First-principles data

Calculations on a neutral Se vacancy in Nb2S3Se in P3m1 (24-atom cell) with PBE+D3(BJ) yield a mean outward relaxation of the nearest neighbours around the defect of 0.148 Å and a largest atomic shift in the host crystal of 0.370 Å. With PET-OMat-S (machine-learned potential), we obtain for Ni2Fe2B3 in C2/c a G_Hill of 87.81 GPa, a Young's modulus E in the Hill approximation of 234.3 GPa and a ν_VRH of 0.334. Calculations on a free-standing 2D crystal of WSSe in Cm (3 layers) with r2SCAN+D3(BJ) (remark: doubtful) yield an ionization potential (IP) of 5.2 eV. Measurements on RbF (Fm-3m) find a volume of 22.43 Å³/atom (diffraction). Calculations on rock-salt RbF in Fm-3m with PBE+D3 yield a volume per atom of 23 A^3/atom. With PBEsol, we obtain for Ba substituting for K in K2ZrO3 in Pnma (1 in 8) a calculated maximum bandgap in the neighbourhood of the Fermi energy of 3.524 eV and a calculated HOMO-LUMO energy gap ΔE_HL of 0.000 eV. Calculations on AlB3P4 in P-43m with GFN1-xTB (tight binding) yield a G_Hill of 76.68 GPa, a Young's modulus E in the Hill approximation of 190.7 GPa, a single-crystal elastic constant C11 of 207.2 GPa, a single-crystal elastic constant C12 of 82.33 GPa and a single-crystal elastic constant C44 of 87.97 GPa. With PBE, we obtain for PtIrSi2(100) in Pmn2_1 (3.5 Å film) a vacuum work function of 4.7 eV. With HSEsol, we obtain for beta-Ge3N4 a calculated energy band gap of 3.6 eV. Calculations on a substitutional Ga impurity at the Pb site (site 2 of 3) in Ti2ZrPb3O9 in P4mm (1 in 6) with B3LYP yield a calculated maximum bandgap in the neighbourhood of the Fermi energy of 0.460 eV and a calculated HOMO-LUMO energy gap ΔE_HL of 0.000 eV. With PET-OMat-S (machine-learned potential), we obtain for VZrSi2(100) in Pmn2_1 (3.7 Å film) an E_surf of 1.8 J/m^2. Calculations on MgCuS2 in C2/m with PBEsol yield a minimum nearest-neighbour distance of 2.299 Å. Calculations on a substitutional Sn impurity at the Hf site in HfN in Fm-3m (1 in 16) with BLYP yield an electronic density of states near the Fermi level (within about 0.4 eV) of 0.295 states/eV per atom. In experiments on TiO2 (TiO2 (B), C2/m), the band gap is 3.0 eV (n-type). Calculations on the (100) surface of TiO2(B) (17.6 Å film) with PBE yield a calculated energy band gap of 2.7 eV. Calculations on GeSnO4(010) in Cmmm (13.3 Å film) with r2SCAN yield an E_surf of 1.3 J/m^2. As measured, PbTiO3 (P4mm) has a volume of 12.66 Å³/atom (90 K, diffraction). With PBE, we obtain for tetragonal PbTiO3 in P4mm (remark: doubtful) a volume per atom of 14 A^3/atom. With PBE, we obtain for the (110) surface of SnSiC2 in I-42d (10.1 Å film) an E_vac − E_CBM of 4.6 eV. With PBEsol, we obtain for a neutral Fe-on-Pt antisite defect in PtCo2Fe in Pmmm (32-atom cell, from the pure elements) a formation energy of 0.4 eV. Calculations on Co2FeTi in Fm-3m with PBEsol yield a bulk modulus B_0 of 195 GPa. Calculations on SnGe2CSi8 in C2 with TPSS yield an electronic density of states near the Fermi level (within about 0.4 eV) of 0.080 states/eV per atom. Calculations on FeB(001) in Cmcm (5.9 Å film) with r2SCAN yield an electronic density of states near the Fermi level (within about 0.2 eV) of 0.480 states/eV per atom, an electron spin polarization in an energy window around E_F of -49.89 % and a largest local spin magnetic moment μ_spin of 2.059 μB. With MACE-MPA-0 (machine-learned potential), we obtain for a sheet of W6PS5Se6 (middle pair) a binding energy E_b of the defect pair (negative for attraction) of 0.110 eV. In the lab, GaSe (P63/mmc) shows a band gap of 3.5 eV (film, doped, 1 layer, 77 K, scanning tunnelling spectroscopy). With GLLB-SC, we obtain for a free-standing 2D crystal of beta-GaSe in P6_3/mmc (2 layers) a calculated energy band gap of 2.5 eV. In experiments on In2O3 (Ia-3), the ionisation energy is 8.15 eV. Calculations on corundum-type In2O3(0001) in R-3c (12.1 Å film) with PBEsol yield an ionization potential (IP) of 6.4 eV. With PBE, we obtain for HgCaP in P-62m a unit cell dimension a of 7.587 Å, a lattice constant c of 4.184 Å, a calculated density of 6.487 g/cm3, an average distance from each atom to its closest neighbor of 2.923 Å and an avg. distance from P to its 9 NNs of 2.997 Å.